DFT results

Within r2SCAN, YScF6 (Pmc21) is found to have a net spin moment of 0.00 Bohr magnetons per atom.
MgIrO4 (Pnc2) was studied in HSE06, where its calculated Eg equals 0.64 eV.
In3CuAs2Se2 (P-4m2, #115) was studied in r2SCAN, where its calculated Eg equals 0.00 eV.
Within r2SCAN+U, VMg4O5 (I4/mmm, #139) is found to have a G-modulus of 129 GPa and a Young's modulus of 310 GPa.
Mg2Sc2Te5 (Cm) was studied in r2SCAN, where its net spin moment equals 0.00 Bohr magnetons per atom.
Ta2ReSi (P42/nbc) was studied in r2SCAN, where its net spin moment equals 0.00 Bohr magnetons per atom.
GdCo (R-3m) was studied in r2SCAN, where its mass per unit volume equals 7.70 g/cm^3, its energy relative to competing phases equals 5 meV/atom, its cohesive energy equals 4.45 eV/atom and its DOS at the Fermi level equals 0.62 per eV per atom.
W12Sc5Li3Si16 (P1, #1) was studied in PBEsol, where its excess of the DOS just below EF over the DOS just above EF equals -30 % and its density of states on the low-DOS side of the Fermi energy equals 0.22 per eV per atom.
CuPd2Ni5 (P4/mmm, #123) (double counting: fixed, bands: pbesol, kelvin: 600) was studied in PBEsol+DMFT at 600 K with a fixed double counting, paramagnetic, where its DMFT spectral gap in the paramagnetic state equals 0.0 eV, its DFT+DMFT mass enhancement factor equals 2.10, its DMFT electronic specific heat coefficient per formula unit equals 112.3 mJ/(mol K²), its largest long-lived local moment along one axis in paramagnetic DMFT equals 0.38 μB and its largest DMFT instantaneous on-site magnetic moment (z component) equals 1.06 μB.
Li9Fe6VP8O32 (Pm, #6) was studied in r2SCAN+U, where its formation energy per atom equals -2.42 eV/atom.
CdCo3S4 (P3m1) was studied in r2SCAN+rVV10, where its net spin moment equals 0.00 Bohr magnetons per atom.
Within r2SCAN+rVV10, a Sn2InSb(001) slab (Pmmn, #59) is found to have a γ_surf of 0.63 J/m2.
RhTaMoO7 (P21/c) was studied in r2SCAN+rVV10, where its calculated Eg equals 1.02 eV.
Within r2SCAN+rVV10, HfZn3PN5 (Cm, #8) is found to have a mean atomic volume of 11.0 Å3/atom.
Ti6NiN7 (I4/mmm, #139) was studied in PBEsol+DMFT at 600 K with a fixed double counting, where its smaller of the magnetic-ion shares of the valence and conduction band edge states in DMFT, taken as 0 when no gap exists or a wide band sets it equals 0.00 %.
Within r2SCAN+U, Cu2FeAlO4 (P-3m1) is found to have a mass per unit volume of 5.33 g/cm^3 and an energy relative to competing phases of 25 meV/atom.
Hf2CdO5 (P2_1/c, #14) was studied in a learned potential, on a structure that the potential relaxed and DFT didn't, where its V_MLIP (MLIP-relaxed geometry, not DFT-relaxed) equals 10.90 Å3/atom, its formation energy from a machine-learning potential on its own relaxed structure without DFT relaxation equals -3.183 eV/atom and its MLIP energy above competing phases (MLIP-relaxed structure, no DFT relaxation) equals 74 meV/atom.
Cr2MnO6 (P4_2/mnm, #136) was studied in r2SCAN+U, where its G-modulus equals 116 GPa and its Young's modulus equals 301 GPa.
Within r2SCAN, Mn6O6TeF6 (R-3) is found to have a net spin moment of 0.00 Bohr magnetons per atom.
TiHfO4 (P2_1/c, #14) (spin-unpolarized) was studied in r2SCAN, where its formation energy per atom equals -3.54 eV/atom. Experimentally, TiHfO4 (orthorhombic alpha-PbO2 type, disordered, Pbcn) has a formation enthalpy of -2034 kJ/mol (powder, 298 K, oxide-melt solution calorimetry with tabulated oxide enthalpies).
CuBi2Rb3S5 (P2/c, #13) was studied in r2SCANh, where its net spin moment equals 0.00 Bohr magnetons per atom.
a Ti2O3(011) slab (Immm, #71) was studied in r2SCAN, where its γ_surf equals 1.15 J/m2.
Within r2SCAN, PdNiO3 (Cmmm, #65) is found to have a calculated Eg of 0.00 eV.
Ge2B2O7 (P-1, #2) was studied in r2SCAN, where its mean atomic volume equals 9.0 Å3/atom.
Within r2SCAN, TiZnN2 (Pmc2_1, #26) is found to have a formation energy per atom of -1.06 eV/atom.
Within r2SCAN+U, V3O4F2 (Pmn2_1, #31) is found to have a calculated Eg of 0.24 eV.
WAlO4 (I4_1md, #109) was studied in r2SCAN, where its mass per unit volume equals 7.58 g/cm^3 and its cohesive energy equals 6.44 eV/atom. As measured, WAlO4 (C2/m) has a density of 7.69 g/cm³ (single crystal).
YMgRh3Zn (R3m) was studied in r2SCAN, where its G-modulus equals 48 GPa and its Young's modulus equals 130 GPa.
Within r2SCAN+rVV10, Ag2GeRuS4 (P2/m, #10) (spin-unpolarized) is found to have a mean atomic volume of 19.6 Å3/atom.
Within r2SCAN, LiMgTi3VN6 (C2) is found to have a G-modulus of 168 GPa and a Young's modulus of 401 GPa.
Within r2SCAN, RuBi3Sr2O12 (C2, #5) is found to have a mass per unit volume of 6.52 g/cm^3, an energy relative to competing phases of 23 meV/atom and a cohesive energy of 4.35 eV/atom.
Y2MgSnO6 (P21/c) was studied in the Bethe-Salpeter equation (on r2SCAN's bands), where its lowest singlet exciton binding energy from the Bethe–Salpeter equation equals 0.373 eV, its energy of the first bright exciton relative to the lowest singlet exciton equals 0.000 meV, its energy difference ΔE between the first non-dark singlet state and the lowest singlet state equals 0.000 meV, its total oscillator strength density of the lowest-lying bright exciton equals 1.00 per nm³, its f_osc (first bright exciton, optimal polarization) equals 3.0 per nm³ and its energy of the lowest singlet exciton relative to the lowest triplet equals 106.8 meV.